{"formula": "Sn2SiGe3", "sg": "Cm, monoclinic", "case": "uniaxial strain ∥ [010]: +1.5%", "xc": "DFT (LDA)", "DOS near EF (about ±0.4 eV) [states/eV per atom]": 0.105}
{"formula": "WIn6O12", "sg": "R-3, rhombohedral", "xc": "DFT-PBEsol", "mean atomic volume [Å3/atom]": 12.3, "measured": "volume 12.19 Å³/atom (diffraction)"}
{"formula": "2H delafossite AlAgO2", "xc": "GW (G0W0 from PBE)", "calculated E_gap [eV]": 2.59, "measured": "AlAgO2 (Pna21): band gap 2.95 eV (powder)"}
{"formula": "SrCsCl3", "sg": "Cm, monoclinic", "case": "uniaxial strain ∥ [100]: +0.75%", "xc": "DFT (r2SCAN)", "calculated direct gap Eg,dir [eV]": 5.915}
{"formula": "CuCd2Al", "sg": "Pm", "xc": "DFT-PBEsol", "density [g/cm3]": 7.449, "nearest-neighbor distance averaged over all atoms [Å]": 2.596, "a-axis lattice constant [Å]": 6.763, "unit-cell parameter b [Å]": 3.032, "lattice constant c [Å]": 6.860, "β (conventional cell) [deg]": 91.82}
{"formula": "Al2Pt", "sg": "P-3m1, trigonal", "xc": "EAM (force field)", "remark": "doubtful: it relaxed to a cell whose proportions differ from the given one's by over 8%", "mean atomic volume [Å3/atom]": 15.4, "measured": "Al2Pt (Fm-3m): volume 17.20 Å³/atom (diffraction)"}
{"formula": "hexagonal GeSb4Te7", "sg": "P-3m1, trigonal", "case": "ε_biax = -2.4% in the (0001) plane", "xc": "rev-vdW-DF2", "mean atomic volume [Å3/atom]": 30.9}
{"formula": "GaY2P3", "sg": "P-6m2, hexagonal", "xc": "DFT (r2SCAN)", "ΔEf [eV per atom]": -1.00}
{"formula": "SnSe2", "sg": "P-3m1", "case": "on the lattice of PtSe2", "xc": "PBE+rVV10L", "DOS near EF (about ±0.2 eV) [states/eV per atom]": 0.324}
{"formula": "HfTi2C3", "sg": "C2/m", "case": "-2% uniaxial strain along [100]", "xc": "PET-MAD-S 1.6 (machine-learned potential)", "energy difference ΔE with respect to the unstrained lattice [meV/atom]": 5.444, "uniaxial stress (tension positive) [GPa]": -7.912}
{"formula": "Cr6Rb2O13", "sg": "C2/m, monoclinic", "xc": "DFT (r2SCAN)", "magnetic moment per atom [μB/atom]": 0.57}
{"formula": "BaSnHf2O6", "sg": "P4/mmm", "xc": "mBJ", "remark": "doubtful", "direction-averaged hole mass mh (harmonic mean) [m0]": 0.996}
{"formula": "AlGe2TaO6", "sg": "Fm-3m, cubic", "xc": "DFT (r2SCAN)", "calculated direct gap Eg,dir [eV]": 2.388}
{"formula": "Fe3Co5", "sg": "Pmm2", "case": "+0.8% biaxial strain in the (010) plane", "xc": "DFT-PBEsol", "remark": "doubtful", "a-axis lattice constant [Å]": 2.457, "unit-cell parameter b [Å]": 7.829, "lattice constant c [Å]": 4.258, "density [g/cm3]": 9.369, "nearest-neighbor distance averaged over all atoms [Å]": 2.407, "d_min(Co–first shell) [Å]": 2.397}
{"formula": "InTh2H4", "sg": "I4/mcm, tetragonal", "xc": "r2SCAN+SOC", "ΔEf [eV per atom]": -0.56}
{"formula": "VMnSi2", "sg": "P21, monoclinic", "case": "uniaxial strain ∥ [010]: -1.2%", "xc": "DFT-PBEsol", "a-axis lattice constant [Å]": 4.591, "unit-cell parameter b [Å]": 4.533, "lattice constant c [Å]": 4.594, "density [g/cm3]": 5.631, "nearest-neighbor distance averaged over all atoms [Å]": 2.309, "d_min(Si–first shell) [Å]": 2.240}
{"formula": "MoTiS4", "sg": "P-6m2, hexagonal", "xc": "r2SCAN+D3(BJ)", "ΔEf [eV per atom]": -1.22}
{"formula": "Co", "sg": "Fm-3m, cubic", "xc": "DFT-PBEsol", "Debye temperature derived from elastic moduli [K]": 541.8, "measured": "Debye temperature 410 K (cubic)"}
{"formula": "GeSc2Se2Te2", "sg": "Imm2", "xc": "SevenNet-l3i5 (machine-learned potential)", "mean atomic volume [Å3/atom]": 26.7}
{"formula": "Janus SnSSe", "case": "under uniaxial strain of +3.6% in the [11-20] direction, other dimensions fixed", "xc": "PBE+D3(BJ)", "electron band mass [m0]": 0.34}
{"formula": "AlBN2", "sg": "P-62m, hexagonal", "xc": "HSE06@PBE", "calculated E_gap [eV]": 3.91}
{"formula": "GePbCSn", "sg": "P-4m2, tetragonal", "xc": "DFT (LDA)", "remark": "doubtful", "DOS near EF (about ±0.2 eV) [states/eV per atom]": 0.211}
{"formula": "KScHf2O6", "sg": "Amm2", "xc": "LAK", "calculated E_gap [eV]": 4.04}
{"formula": "ordered AgCl0.5Br0.5", "sg": "Imma, orthorhombic", "case": "(001)-plane biaxial strain: +3.6%, cell clamped out of plane", "xc": "DFT-PBE", "nearest-neighbor distance averaged over all atoms [Å]": 2.905, "d_min(Ag–first shell) [Å]": 2.876, "largest Ag–ligand distance in the first coordination shell [Å]": 2.987}
{"formula": "GeTi2O6", "sg": "C2", "xc": "DFT-PBEsol", "remark": "doubtful", "direction-averaged hole mass mh (harmonic mean) [m0]": 2.829}
{"formula": "TiPbO3", "sg": "I4/mcm, tetragonal", "xc": "DFT-PBE", "mean atomic volume [Å3/atom]": 12.5, "measured": "TiPbO3 (P4mm): volume 12.66 Å³/atom (90 K, diffraction)"}
{"formula": "Ni3Cu3Sn2", "sg": "R3m", "case": "at 3 GPa", "xc": "MACE-MPA-0 (machine-learned potential)", "mean atomic volume [Å3/atom]": 13.3}
{"formula": "TaSi3C2Ge2", "sg": "P3m1", "xc": "MACE-MPA-0 (machine-learned potential)", "remark": "doubtful: it includes the strain energy of another functional's geometry", "ΔEf [eV per atom]": 0.15}
{"formula": "NiAs-type BaO", "case": "ε_biax = +1% in the (0001) plane", "xc": "DFT (r2SCAN)", "static relative permittivity": 25.0, "measured": "unstrained BaO (Fm-3m): static permittivity 34 (dielectric measurement up to radio frequencies)"}
{"formula": "Sr2NiWO6", "sg": "I4/m", "xc": "PBE+U", "magnetic moment per atom [μB/atom]": 0.00}
{"formula": "wurtzite CdSe", "case": "uniaxial strain ∥ [0001]: +2%", "xc": "DFT-PBEsol", "lowest zone-center optical phonon frequency (negative if imaginary) [cm^-1]": 34.48}
{"formula": "ordered In0.5Al0.5NO4", "sg": "C2, monoclinic", "xc": "DFT-PBE", "density [g/cm3]": 3.530, "nearest-neighbor distance averaged over all atoms [Å]": 1.474, "a-axis lattice constant [Å]": 6.096, "unit-cell parameter b [Å]": 6.610, "lattice constant c [Å]": 6.954, "β (conventional cell) [deg]": 90.72}